First-principles data

Ti2Pt (Fd-3m), (110) surface by r2SCAN meta-GGA → surface energy per unit area 2.20 J/m²
RhV2C (P6_3/mmc) by r2SCAN meta-GGA → ΔEf -0.55 eV per atom
Sr2V3O9 (Cc), gap: HSE06, wavelength: 270, thickness: 500 by r2SCAN+U with independent particles and HSE06's gap, where absorption reaches 1 per μm (remark: 0.92 eV above the gap) → absorption onset (α = 1 μm⁻¹) 4.03 eV
LaMg2Ga4 (Immm) by r2SCAN meta-GGA → volume per atom 21.9 Å3/atom
ordered Mg0.2Hg0.8Te (I-4), (1 0 0) surface plane by r2SCAN meta-GGA → VBM depth below vacuum 5.19 eV
Nd4AsTe3 (Cmmm) by r2SCAN+rVV10 (remark: 4f moments left out) → magnetic moment per atom 0.00 μB per atom
Ga2Sb2Te5 (P-3m1) by r2SCAN meta-GGA → intermediate principal plasma energy normalized to the largest 1, fraction of incident solar radiation absorbed by a flat surface 35 %, light transmittance τv of a layer of thickness 10 nm under daylight illumination 13 %, localized surface plasmon resonance quality factor −ε1/ε2 at 633 nm 0.19, spectral reflectance at 633 nm 64 %, variation of reflectance R with polarisation at 633 nm 7 points
Mg4CsP3 (P4/mmm) by ensemble Monte Carlo (on r2SCAN's valleys corrected by HSE06) → electron vd,max 1.22 10⁷ cm/s, field required for 90% of maximum electron velocity 150 kV/cm, longitudinal electron mobility (∥ E, Monte Carlo) 100 cm²/Vs, average energy per electron in an electric field of 100 kV/cm 0.088 eV, electron ⟨v⟩ over the first 50 nm travelled at F = 100 kV/cm 0.80 10⁷ cm/s, electron drift velocity under an applied field of 100 kV/cm 0.84 10⁷ cm/s
ordered ScMg0.5Zn1.5 (P4/mmm) by r2SCAN meta-GGA → ΔEf -0.31 eV per atom
Sc5Si6 (Cmmm), (1 3 1) surface plane by r2SCAN meta-GGA → electron work function 4.13 eV
Ag2ZnSiS4 (Pc), gap: HSE06, wavelength: 589, thickness: 500 by r2SCAN+rVV10 with independent particles and HSE06's gap, at long wavelengths → long-wavelength refractive index (IPA) 2.38, static birefringence Δn (IPA) 0.051
SbSiTe3 (R-3) by a fit to the RPA's screening (on r2SCAN's bands) → screening parameter μ 1.15 Å⁻¹
MnFe2Ga3 (P4/mmm) by r2SCAN meta-GGA → magnetic moment per atom 0.00 μB per atom
PrNi2Bi2 (P4/nmm), (102) surface, no spin by r2SCAN+rVV10 (remark: perhaps lowered by a distortion) → surface energy per unit area 0.97 J/m²
TiS (P63/mmc) by DFT (PBEsol) → density 4.65 g/cm3, energy relative to competing phases 50 meV/atom, total DOS at the Fermi energy 0.64 per eV per atom; vs experiment: density 4.57 g/cm³ (x-ray)
BaY2O4 (Pnma) by an optimally tuned hybrid (PBE-based, with a spin-orbit correction) → theoretical band gap indirectness (E_dir − Eg) from the optimally tuned hybrid 0.00 eV
Ba2YInTe5 (Cmc21) by r2SCAN with the gap of HSE06, with independent particles → imaginary part of the film's refractive index at 532 nm 0.23, refractive index n of the film at 532 nm 3.10
Nb5Ga3 (I4/mcm), (211) surface by r2SCAN meta-GGA → electron work function 3.69 eV
Ti2Ga2O7 (P2_1/c) by r2SCAN meta-GGA → volume per atom 12.5 Å3/atom
PbAu3Rb2 (Pmma) by r2SCAN meta-GGA → volume per atom 30.1 Å3/atom
brown phase CuNd2BaO5 by r2SCAN+U+rVV10 → volume per atom 14.5 Å3/atom; vs experiment: volume 14.49 Å³/atom (diffraction)
RbSnTe3 (P-1), (010) surface by r2SCAN+rVV10 → VBM depth below vacuum 4.60 eV
CsCl-type CoFe, double counting: fixed, bands: r2scan, kelvin: 600 by r2SCAN+DMFT at 600 K with a fixed double counting, paramagnetic, with an assumed rate for phonons → electrical resistivity at 600 K from dynamical mean-field theory 83.2 μΩ cm, DMFT thermopower in the paramagnetic state at 600 K -4 μV/K
RbSn (I41/acd) by Boltzmann equation in r2SCAN → proportion of κL due to wave-like phonon tunnelling at 300 K (Boltzmann equation, r2SCAN) 33.80 %, κL anisotropy (max/min) at 300 K from the r²SCAN phonon BTE 1.04, lowest directional κL at 300 K (r2SCAN, phonon BTE) 0.28 W/(m K), mean relative phonon linewidth at 300 K (BTE, r2SCAN) 4.45 %, directionally averaged lattice thermal conductivity κL at 300 K from the r2SCAN phonon BTE 0.28 W/(m K)